Simulation summary

| formula | space group | case | theory | remark | result | experiment |
|---|---|---|---|---|---|---|
| Ag2SnTe2S | Cmc21 | - | r2SCAN+rVV10 | - | cell volume per atom 29.6 Å³/atom | - |
| Fe3V2O8(AsO4) | No. 63 | - | r2SCAN+U | - | incompressibility 99 GPa | - |
| KZn8GaAl10S24 | No. 1 | - | derived from HSE06, and from the study of self-trapping (r2SCAN, with the carrier's self-interaction removed), with any spin-orbit correction | - | calculated energy gap, corrected for any spin-orbit coupling, minus the depth of the self-trapped hole (STH) state measured from the VBM 1.80 eV | - |
| LiBiO2(OH)2 | No. 12 | scheme: MBD-FI, parts: layers | HSE06+TS (on r2SCAN+rVV10's structures) | unreliable with an alkali metal | HSE06+TS exfoliation energy 67.8 meV/Å² | - |
| ordered Rb2Se0.5S0.5 | No. 123 | - | rev-vdW-DF2 | - | density 3.09 g/cc; energy relative to competing phases 3 meV/atom | - |
| CdGeO3 | No. 15 | - | NEVPT2 | - | Ni²⁺ ³T_2 absorption band energy 0.87 eV; E(³T_1(F)) of Ni²⁺ 1.49 eV; Ni(II) ³T1(P) d–d band energy 3.15 eV | - |
| Ta2Zn2N (tantalum zinc nitride) | No. 164 | (01-12) surface plane | r2SCAN | - | surface formation energy 1.58 J m-2 | - |
| CdInO2 (cadmium indium oxide) | No. 166 | (01-15) surface plane | r2SCAN | perhaps lowered by a distortion | surface formation energy 0.02 J m-2 | - |
| Sr2CaAlO4F | No. 46 | (110) surface plane | r2SCAN | - | surface formation energy 1.00 J m-2 | - |
| PrNbO4 (praseodymium niobium oxide) | No. 15 | - | HSE06 | 4f levels left out | calculated lowest direct bandgap 5.36 eV | - |
| Li2SrS2 | Pnma | - | r2SCAN | - | cell volume per atom 19.2 Å³/atom | - |
| V2Se9 (vanadium selenide) | No. 15 | (010) surface plane | RPBE | - | energy of hydrogen adsorption with the revised Perdew–Burke–Ernzerhof (RPBE) functional 0.55 eV | - |
| Mg2HgS3 (magnesium mercury sulfide) | No. 36 | (310) surface plane | r2SCAN+rVV10 | - | surface formation energy 0.58 J m-2 | - |
| hcp Hf | - | - | r2SCAN | - | cell volume per atom 22.4 Å³/atom | volume = 22.38 Å³/atom (diffraction) |
| K2NaSrCaY3Mn4O16 | No. 2 | - | r2SCAN | - | G 75 GPa; modulus of elasticity in tension 188 GPa | - |
| chalcopyrite BeSiN2 | I-42d | interstitial H | r2SCAN | - | change in total magnetization of the cell upon insertion of one H atom 0.96 μB | - |
| KC2As | No. 63 | - | r2SCAN | - | density 2.81 g/cc; energy relative to competing phases 24 meV/atom; atomization energy per atom 5.01 eV/atom; DOS(EF) 0.20 per eV per atom | - |
| Ni3Sb (nickel antimonide) | No. 139 | - | r2SCAN | - | magnetic moment per atom 0.01 μ_B/atom | - |
| SrLa2Sb5Se4S8 | No. 1 | (100) surface plane | r2SCAN | on the S side of (100), O next to La, H to S | r2SCAN activation energy for dissociation of adsorbed H2O 0.80 eV; ETS for H2O dissociation in r2SCAN -0.09 eV; H2O dissociated-state energy with the fragments next to each other (r2SCAN meta-GGA) -0.90 eV | - |
| NiAs-type MgSe | No. 194 | - | G0W0@r2SCAN (with r2SCAN's spin-orbit coupling added) | - | calculated lowest direct energy gap at the G0W0 level including spin–orbit interaction 4.06 eV; calculated energy of the minimum direct gap above Eg in G₀W₀ with SO coupling 0.04 eV | - |
| Cs2GaAlTe4 (cesium gallium aluminum telluride) | No. 15 | - | r2SCAN+rVV10 | - | ΔHf -0.95 eV/atom | - |
| Mg2IrGa | F-43m | - | r2SCAN+rVV10 | - | G 32 GPa; modulus of elasticity in tension 88 GPa | - |
| pyrope garnet Mg3Al2Si3O12 | - | - | a hybrid's calculation of manganese's light (HSE06 ΔSCF on r2SCAN+U's structure, scaled to measurement) | - | emission energy Eem of Mn²⁺ 2.17 eV | - |
| Rb2CaInOF5 | I4mm | - | r2SCAN | - | ΔHf -3.07 eV/atom | - |
| Nb36O37 | Cmmm | - | r2SCAN | - | magnetic moment per atom 0.00 μ_B/atom | - |
| Lu2HfSnS6 | C2/m | - | r2SCAN+rVV10 | - | ΔHf -1.78 eV/atom | - |
| BaSiO3 | No. 194 | - | r2SCAN | - | electron density-of-states effective mass 1.89 m_e; hole density-of-states effective mass 3.10 m_e; smallest vertical gap to the next band up among states near the conduction band edge 0.00 eV; electron effective mass in the lightest direction 0.64 m_e; heaviest principal electron mass 0.84 m_e; energy separation between the CBM and the opposite-spin conduction band edge 0.00 eV | - |
| Li4CoNi2CuSn4 | P21/m | - | r2SCAN | - | G 38 GPa; modulus of elasticity in tension 96 GPa | - |
| 1T-TiS2 | - | - | optB86b-vdW | - | ΔHf -1.40 eV/atom | formation enthalpy = -407.1 kJ/mol (hexagonal, 298 K) |
| SnF3 (tin fluoride) | No. 15 | - | HSE06 | - | calculated lowest direct bandgap 4.95 eV; calculated SOC-corrected band gap 4.94 eV | - |
| In15IrMo8O48 (indium iridium molybdenum oxide) | No. 35 | - | r2SCANh | - | magnetic moment per atom 0.00 μ_B/atom | - |
| CaNiSi2 (calcium nickel silicide) | No. 63 | (100) surface plane, non-spin-polarized | r2SCAN | - | surface formation energy 1.23 J m-2 | - |